{"compound": "Mg3CdZn2As4", "space_group": "P42mc", "method": "r2SCAN", "formation energy [eV/atom]": -0.48}
{"compound": "orthorhombic MgCuAsO₄", "space_group": "Cmcm", "method": "r2SCAN", "formation energy [eV/atom]": -1.66}
{"compound": "LiSc4Fe3Ir8", "space_group": "Pm-3m", "method": "r2SCAN", "formation energy [eV/atom]": -0.58}
{"compound": "rhombohedral Al₃Ni₄Si", "space_group": "R3", "method": "r2SCAN", "formation energy [eV/atom]": -0.62}
{"compound": "trigonal VTaC", "space_group": "P3m1", "method": "r2SCAN", "formation energy [eV/atom]": -0.58}
{"compound": "cubic Ag₂As₂O₇", "space_group": "Fd-3m", "method": "r2SCAN", "formation energy [eV/atom]": -0.82}
{"compound": "monoclinic Cu₂PbO₃", "space_group": "C2/m", "method": "r²SCAN+U+rVV10", "formation energy [eV/atom]": -0.84}
{"compound": "SiSe2", "space_group": "P21/c", "method": "r²SCAN+rVV10", "formation energy [eV/atom]": -0.50, "measured": "SiSe2 (Ibam): formation enthalpy -180 kJ/mol (298 K, thermochemical tables)"}
{"compound": "tetragonal ordered Ge₀.₂₅Si₀.₇₅O₂", "space_group": "P-4", "method": "r2SCAN", "formation energy [eV/atom]": -2.68}
{"compound": "Heusler VCo₂Si", "method": "r2SCAN", "formation energy [eV/atom]": -0.47}
{"compound": "monoclinic ordered SrSn₀.₅Si₀.₅N₂", "space_group": "P2₁", "method": "r2SCAN", "formation energy [eV/atom]": -0.89}
{"compound": "cubic SbSO₄F₃", "space_group": "P2₁3", "method": "r²SCAN+rVV10", "formation energy [eV/atom]": -1.79}
{"compound": "TiS2", "space_group": "Pnma", "method": "r²SCAN+rVV10", "formation energy [eV/atom]": -1.50, "measured": "TiS2 (P-3m1): formation enthalpy -407 kJ/mol, or -1.406 eV/atom (powder, thermochemical tables of Kubaschewski et al.)"}
{"compound": "orthorhombic PbRh₄FeMn₂", "space_group": "Pmmn", "method": "r2SCAN", "formation energy [eV/atom]": -0.32}
{"compound": "trigonal Mo₂Sc₃Bi₃Se₁₃", "space_group": "P312", "method": "HSE06+D3", "formation energy [eV/atom]": -1.01}
{"compound": "BaAl2C2", "space_group": "P-3m1", "method": "r²SCANh", "formation energy [eV/atom]": -0.09}
{"compound": "triclinic Ba₃Ta₅ReO₃₃P₆", "space_group": "P1", "method": "r2SCAN", "formation energy [eV/atom]": -2.84}
{"compound": "triclinic YCaSi₂Te₆", "space_group": "P-1", "method": "r²SCAN+rVV10", "formation energy [eV/atom]": -0.79}
{"compound": "monoclinic ScMg₁₅BiSi₇O₃₂", "space_group": "Cm", "method": "r²SCAN0", "formation energy [eV/atom]": -2.99}
{"compound": "monoclinic WCo₃La₄O₁₂", "space_group": "P2₁/c", "method": "r²SCAN+U", "formation energy [eV/atom]": -2.78}
{"compound": "tetragonal BiKOTe", "space_group": "P4/nmm", "method": "HSE06", "formation energy [eV/atom]": -0.80}
{"compound": "hexagonal ordered MgTe₀.₂₅Se₀.₇₅", "space_group": "P-6m2", "method": "r2SCAN", "formation energy [eV/atom]": -1.31}
{"compound": "cubic Zn₂PtLi", "space_group": "Fm-3m", "method": "r²SCAN+rVV10", "formation energy [eV/atom]": -0.57}
{"compound": "tetragonal RhNaSi", "space_group": "P4/nmm", "method": "r²SCAN+rVV10", "formation energy [eV/atom]": -0.57}
{"compound": "monoclinic Mg₁₃Cu₂O₁₆", "space_group": "C2/m", "method": "r²SCAN+U+rVV10", "formation energy [eV/atom]": -2.60}
{"compound": "tetragonal Sn₄Ba₅O₁₃", "space_group": "P4/mmm", "method": "r2SCAN", "formation energy [eV/atom]": -2.51}
{"compound": "Ba2BiSbO6", "space_group": "R-3", "method": "r2SCAN", "formation energy [eV/atom]": -2.24}
{"compound": "tetragonal MnN", "space_group": "P4/mmm", "method": "r2SCAN", "formation energy [eV/atom]": -0.48}
{"compound": "AgF3", "space_group": "C2/c", "method": "r2SCAN", "formation energy [eV/atom]": -1.16}
{"compound": "TiO2", "space_group": "C2/m", "method": "r²SCAN+U", "formation energy [eV/atom]": -3.26, "measured": "TiO2 (phase not stated): formation enthalpy -944 kJ/mol, or -3.261 eV/atom (298 K)"}
{"compound": "Cu3GaAl10O18", "space_group": "P1", "method": "r2SCAN", "formation energy [eV/atom]": -2.79}
{"compound": "monoclinic Hf₂ThO₆", "space_group": "C2/c", "method": "HSE06", "formation energy [eV/atom]": -3.71}